* alpha-quartz SiO2 (P3221), +2% biaxial strain in the (0001) plane, other dimensions held: hybrid DFT (HSE06) calculated smallest direct gap 7.994 eV; vs measured: unstrained SiO2 (P42/mnm): optical gap = 8.75 eV (single crystal, 290 K, optical absorption threshold)
* ZrBa2Li2S5 (C2/m): WC formation energy -1.91 eV per atom
* Ti2TaHfN4 (I4/mmm): DFT (PBEsol) formation energy -1.70 eV per atom
* Bi2PtSr (Cmmm): DFT (PBEsol) (remark: without LO-TO splitting) highest zone-center phonon 153 cm⁻¹
* AgZn5 (P4/mmm): vdW-DF3-opt1 density of states within about 0.2 eV of the Fermi level 0.312 states/eV per atom
* PtSn2Hf2S10 (P-3m1): TM hole mass (harmonic mean over directions) 1.804 m_e
* MoWS4 (P-6m2), -3% uniaxial strain along [11-20]: PET-OMAD-S+D3(BJ) (machine-learned potential) volume 16.1 Å³ per atom
* RhPdCa2 (Fm-3m): DFT (PBEsol) Drude plasma energy (mean over directions) 5.438 eV, resistivity times mean free path, ρλ (mean over directions) 13.40 10⁻¹⁶ Ω m², Poisson's ratio (Hill average) 0.357, longitudinal speed of sound in a polycrystal 4.099 km/s, transverse speed of sound in a polycrystal 1.935 km/s, elastic Debye temperature 239.8 K
* Mg3SSeTe (Cm): DFT (r2SCAN) volume 27.2 Å³ per atom
* TiTaSi4 (F222): SCAN calculated band gap 0.00 eV
* 3R-molybdenum diselenide (R3m), -3% uniaxial strain along [11-20], other dimensions held: HSE06+D3 (remark: without LO-TO splitting) highest zone-center phonon 375 cm⁻¹; vs measured: MoSe2 (bilayer, P63/mmc): highest zone-centre phonon = 354 cm⁻¹ (few layers, 2 layers, 4 K, near-resonant Raman)
* Bi2PbS4 (R-3m): rVV10 formation energy -0.55 eV per atom
* WYN3 (Cmcm): DFT (PBEsol) formation energy -1.08 eV per atom
* Ti2ZrScP2 (I4mm): DFT (r2SCAN) volume 16.5 Å³ per atom
* bcc lithium: hybrid DFT (HSE06) calculated band gap 0.00 eV; vs measured: band gap = 0 eV (bcc, a metal, no gap)
* NbCaO3 (Imma): TM calculated band gap 0.00 eV
* Sc5Y3Sr4O16 (Pm): DFT (PBEsol) mean electronic relative permittivity 4.454, long-wavelength refractive index (mean over directions) 2.110
* Ga3In2As2Sb3 (R3m): hybrid DFT (HSE06) formation energy -0.26 eV per atom
* Cd4MgS3Te2 (I-4m2): DFT (r2SCAN) (remark: doubtful) hole mass (harmonic mean over directions) 0.393 m_e
* AuYP (P-6m2): DFT (PBEsol) elastic constant C13 64.91 GPa, elastic constant C33 142.9 GPa, elastic constant C44 60.42 GPa, Drude plasma energy (mean over directions) 4.275 eV, Drude plasma energy (in the basal plane) 4.140 eV, Drude plasma energy (along c) 4.534 eV
* In4GaAsSb4 (Imm2), +2.4% biaxial strain in the (001) plane: DFT (PBEsol) (remark: without LO-TO splitting) highest zone-center phonon 197 cm⁻¹
* Au2Ti2C (R-3m): MACE-MPA-0 (machine-learned potential) bulk modulus 121 GPa
* cubic strontium chloride, -2.4% uniaxial strain along [110], other dimensions held: G0W0+BSE binding energy of the lowest direct exciton 0.739 eV, refractive index at 589 nm with excitons 1.787; vs measured: unstrained SrCl2 (Fm-3m): refractive index = 1.65 (at 589 nm)
* Ta2La4Na2S11O (P1), at 4.5 GPa: DFT (PBEsol) (remark: without LO-TO splitting) highest zone-center phonon 609 cm⁻¹
* Zn2HgMg2Te5 (R3m), at 1 GPa: hybrid DFT (HSE06) lattice constant a 4.457 Å, lattice constant c 54.79 Å, density 5.380 g/cm³, mean distance to the nearest neighbour 2.710 Å, shortest distance from Hg to its first shell of neighbours 2.786 Å, longest distance from Hg to its first shell of neighbours 2.799 Å
* VTa2NbC2 (Pm): hybrid DFT (HSE06) density of states within about 0.2 eV of the Fermi level 0.257 states/eV per atom
* IrNbHf2O8 (Cmm2): HSEsol calculated smallest direct gap 2.068 eV
* AlScMnS2Se2 (P1): DFT (r2SCAN) calculated band gap 2.15 eV
* Ta4AlW5 (P4/mmm), -1% biaxial strain in the (001) plane: DFT (r2SCAN) lattice constant a 3.245 Å, lattice constant c 15.54 Å, density 16.95 g/cm³, mean distance to the nearest neighbour 2.758 Å, shortest distance from W to its first shell of neighbours 2.671 Å, longest distance from W to its first shell of neighbours 3.245 Å
* WTa2Ti (P4/mmm): HISS+SOC lowest optical phonon at the zone centre (negative if imaginary) 97.60 cm⁻¹
* ZnGa6SiN8 (P-42m): GFN1-xTB (tight binding) volume 12.8 Å³ per atom
* Hg5MgS2Te4 (P3m1), at 6 GPa: MS-B86bl volume 28.7 Å³ per atom